## In2Al5GaTe4S4 [Cm, monoclinic], +1.2% biaxial strain in the (100) plane
HSE06+D3 results
lattice parameter along the a axis: 34.10 Å
lattice constant b: 3.918 Å
cell parameter along the c axis: 6.784 Å
D_calc: 4.011 g/cc
nearest-neighbor distance averaged over all atoms: 2.525 Å
shortest Ga–neighbor distance in the first coordination shell: 2.460 Å

## C7H9NO6S [P-1, triclinic]
r2SCAN+D3(BJ) results
lattice parameter along the a axis: 5.101 Å
lattice constant b: 7.432 Å
cell parameter along the c axis: 11.78 Å
D_calc: 1.762 g/cc
nearest-neighbor distance averaged over all atoms: 1.161 Å
shortest S–neighbor distance in the first coordination shell: 1.448 Å
measured: a = 5.206, b = 7.577, c = 11.837 Å (single crystal, 293 K, single-crystal X-ray diffraction, on the paper's own axes)

## HfZr3Mo2Si4 (hafnium zirconium molybdenum silicide) [Amm2, orthorhombic], +2% biaxial strain in the (001) plane
r2SCAN results
lattice parameter along the a axis: 3.862 Å
lattice constant b: 9.669 Å
cell parameter along the c axis: 9.351 Å
D_calc: 7.196 g/cc
nearest-neighbor distance averaged over all atoms: 2.572 Å
shortest Si–neighbor distance in the first coordination shell: 2.409 Å

## Hf3S5Te [P3m1, trigonal], +2.4% biaxial strain in the (0001) plane
r2SCAN+D3(BJ) results
lattice parameter along the a axis: 3.755 Å
cell parameter along the c axis: 17.93 Å
D_calc: 6.243 g/cc
nearest-neighbor distance averaged over all atoms: 2.591 Å
shortest S–neighbor distance in the first coordination shell: 2.525 Å
longest S–neighbour distance in the first coordination sphere: 2.568 Å